DFT results

According to DFT-r2SCAN, CuAl₂PSe₂ (space group I-4m2, tetragonal) has a computed min. direct gap of 1.348 eV.

According to DD-r²SCANH, KGaSe2 (space group I-42d) has a computed min. direct gap of 3.340 eV.

At the r²SCAN+D3(BJ) level, TiSTe (space group P3m1, trigonal) (biaxially strained by +3.6% in the (0001) plane, cell otherwise fixed) (remark: doubtful: the gap is so narrow that the bands may be crossed or inverted) shows a computed min. direct gap of 0.324 eV.

At the r²SCAN+rVV10 level, WOBr₄ (tungsten(VI) oxytetrabromide) (space group I4, tetragonal) shows a computed min. direct gap of 1.271 eV.

At the DFT-PBEsol level, antifluorite lithium sulphide shows a computed min. direct gap of 4.212 eV.

According to DFT-HSE06, NaScTe₂ (space group P6₃/mmc, hexagonal) has a computed min. direct gap of 2.128 eV and a harmonic average of the effective mass of holes over crystal directions of 0.300 m_e.

At the DFT-HSE06 level, MgPb3S4 (space group R-3m) shows a computed min. direct gap of 1.201 eV.

According to DFT (LDA), C₃₂H₁₆B₂Co₂O₈ (space group P-1, triclinic) (under uniaxial strain of +3.6% in the [100] direction, other dimensions fixed) has a computed min. direct gap of 1.661 eV.

At the TASK level, Kr (krypton) (space group P6₃/mmc, hexagonal) (0.5 GPa) shows a computed min. direct gap of 11.45 eV. When Kr (Fm-3m) at ambient pressure is measured, the band gap is 11.6 eV (exciton series limit in absorption and reflection).

According to optB86b-vdW, C₆H₁₀O₆ (space group C2, monoclinic) (6 GPa) has a computed min. direct gap of 3.854 eV.

According to DFT-PBEsol, SnHgZn2S4 (space group I-42m) (-3% biaxial strain in the (001) plane) has a computed min. direct gap of 1.358 eV.

According to HSE06+D3(BJ), ScSeCl7 (space group P1) (on the lattice of AlSeCl7) has a computed min. direct gap of 4.178 eV.

According to DFT-HSE06, Ra₂SrAl₂As₄ (space group C2/m, monoclinic) has a computed min. direct gap of 0.841 eV.

At the DFT-HSE06 level, RbBrF (space group I4/mmm) (on the lattice of RbClF) shows a computed min. direct gap of 3.979 eV and a harmonic average of the effective mass of holes over crystal directions of 2.037 m_e.

According to DFT-HSE06, Lu₂S₂Te (space group Immm, orthorhombic) has a computed min. direct gap of 2.863 eV.

At the HSE06@PBE level, In₂Ga₂GeO₈ (space group C2/m, monoclinic) (-3% (001) biaxial strain) shows a computed min. direct gap of 3.623 eV.

According to DFT-PBEsol, MgLa2HfO6 (space group R-3) has a computed min. direct gap of 4.544 eV.

At the HSE06+D3 level, Ti4SnS10 (space group C2/m) (+2.4% biaxial strain in the (001) plane) shows a computed min. direct gap of 1.081 eV, an energy relative to the unstrained structure of 5.294 meV per atom and a half-trace of the in-plane stress tensor (compression negative) of 1.879 GPa.

At the HSE06+D3 level, Hf4SnS9Se (space group P3m1) (at 6 GPa) shows a computed min. direct gap of 2.140 eV and a harmonic average of the effective mass of holes over crystal directions of 0.315 m_e.

According to LMBJ, Zr4O4TeS3 (space group I4mm) has a computed min. direct gap of 1.435 eV.

According to Hartree-Fock, C₁₈H₄F₄N₄Te₄ (space group P-1, triclinic) has a computed min. direct gap of 7.170 eV.

According to DFT-HSE06, Ca3HfMn2O9 (space group P-3m1) has a computed min. direct gap of 3.612 eV and a highest spin moment of any atom of 2.846 Bohr magnetons.

At the TASK level, SrTaF₇ (space group P2₁/m, monoclinic) shows a computed min. direct gap of 7.175 eV.

According to DFT-HSE06, AgGaSe₂O₈ (space group C2/m, monoclinic) (+1.2% axial strain in the [001] direction) has a computed min. direct gap of 3.421 eV, an energy relative to the unstrained structure of 0.024 meV per atom and a σ_uniaxial (tensile > 0) of 0.281 GPa.

According to r²SCANh, BaZnO₂ (barium zincate) (space group P3₁21, trigonal) (+1% axial strain in the [0001] direction) has a computed min. direct gap of 3.677 eV.

According to GW (G0W0@r²SCAN), C₇H₇NO₃S (space group P-1, triclinic) has a computed min. direct gap of 4.600 eV.

According to B3LYP, InSbF₆ (space group C2/m, monoclinic) (+1.5% axial strain in the [100] direction) has a computed min. direct gap of 5.253 eV.

At the PBE0 level, Ga₄AlP₃As₂ (space group Imm2, orthorhombic) shows a computed min. direct gap of 2.679 eV.

At the GFN1-xTB (tight binding) level, Ag₃BrI₂ (space group Imm2, orthorhombic) shows a computed min. direct gap of 2.626 eV.

At the evGW0@r²SCAN level, C10H10Fe (space group P21/c) (at 2 GPa) shows a computed min. direct gap of 4.974 eV.

At the DFT-HSE06 level, Cu₂InGaS₄ (space group I-42m, tetragonal) shows a computed min. direct gap of 1.470 eV and a harmonic average of the effective mass of holes over crystal directions of 0.441 m_e.

According to B1WC, Sr₂Ta₂O₇ (strontium pyrotantalate) (space group C2/m, monoclinic) (at the lattice parameters of Sr₂Bi₂O₇) has a computed min. direct gap of 5.721 eV. When unstrained Sr2Ta2O7 (Cmcm) is measured, the band gap is 4.6 eV.